First-principles data

Pb5Ge3O11 in P3 by SCAN → cell parameter a 10.258 Å, lattice parameter c 10.699 Å [measured: a = 10.229, c = 10.663 Å (298 K, diffraction)]
orthorhombic lanthanum rhodium oxide by r²SCAN0 → cell parameter a 5.662 Å, b-axis length 7.864 Å, lattice parameter c 5.514 Å [measured: a = 3.94 Å (perovskite, only a listed, on the paper's own axes)]
LiCu3TiS4 (lithium copper titanium sulfide) in P-43m, No. 215 by r²SCAN+D3 → cell parameter a 5.427 Å [measured: a = 5.506 Å (single crystal, 293 K, single-crystal X-ray diffraction)]
cubic gallium mononitride by r²SCAN+D4 → cell parameter a 4.483 Å [measured: a = 4.511 Å (cubic (c-GaN), 300 K)]